r²SCAN+U run on PbCo2SbO6 (R3) finished: calculated least direct gap = 2.64 eV, calculated band gap with spin-orbit coupling = 2.53 eV
HSE06 run on Ir2Zn intermetallic (Cm) finished: calculated band gap = 0.00 eV
r²SCAN+rVV10 run on C6H4CuN4O2 (P212121) finished: magnetisation = 0.064 T
r2SCAN run on Ca2MgPd4Ge3 (P-4m2) finished: field gradient Vzz (Ca) = 0.90 ×10²¹ V/m², field gradient's asymmetry (Ca) = 0.35, quadrupole coupling size (Ca) = 0.888 MHz, highest NQR line (Ca) = 0.188 MHz, field gradient Vzz (Mg) = 0.33 ×10²¹ V/m², field gradient's asymmetry (Mg) = 0.00
r2SCAN run on LaNi5Ga2 (Immm) finished: electrons per atom (filled shells, Ga 4s) = 1.3, band centre from the Fermi level (filled shells, Ga 4s) = -7.06 eV, electrons per atom (filled shells, Ga 4p) = 2.4, band centre from the Fermi level (filled shells, Ga 4p) = -3.29 eV
r2SCAN run on Ag7Zn3Ga2 intermetallic (Fmmm) finished: shear modulus = 19.1 GPa, Young's modulus = 53.8 GPa, Poisson ratio = 0.41, density = 9.28 g/cm³, hydrostatic bulk modulus = 97.0 GPa, universal anisotropy index = 4.4
r2SCAN run on Sc3Pt2Si3 (scandium platinum silicide) (Cmcm) finished: electrons per atom (filled shells, Sc 3d) = 1.8, band centre from the Fermi level (filled shells, Sc 3d) = -2.40 eV, electrons per atom (filled shells, Pt 5d) = 9.0, band centre from the Fermi level (filled shells, Pt 5d) = -4.50 eV, electrons per atom (filled shells, Si 3p) = 3.2, band centre from the Fermi level (filled shells, Si 3p) = -3.66 eV
r2SCAN run on infinite-layer FeSrO2 finished: Neel temperature = 430 K, mean field temperature = 614 K, Curie Weiss temperature = -498 K, magnon bandwidth = 85 meV, fastest magnon speed = 33 km/s, slowest magnon speed = 15 km/s; vs expt.: Néel temperature = 473 K (by neutron diffraction and Mössbauer spectroscopy, on a powder)